Calculated properties

Experiment gives CoF2 (P42/mnm) a volume of 11.68 Å³/atom (293 K, diffraction). We ran GGA-PBEsol on rutile cobalt(II) fluoride (remark: not the ground state) and found that its volume is 11 Å3/atom.

We ran PET-OMat-S (machine-learned potential) on hexagonal YNi2Al3 (#191) ((11-20) in-plane biaxial strain of -1.5%) and found that its volume is 16 Å3/atom.

When tetragonal Rb2CaH2Cl2 (#123) is calculated with PET-MAD-S 1.6+D3(BJ) (machine-learned potential), the volume is 29 Å3/atom.

When tetragonal WCu (#129) is calculated with LAK, the volume is 14 Å3/atom.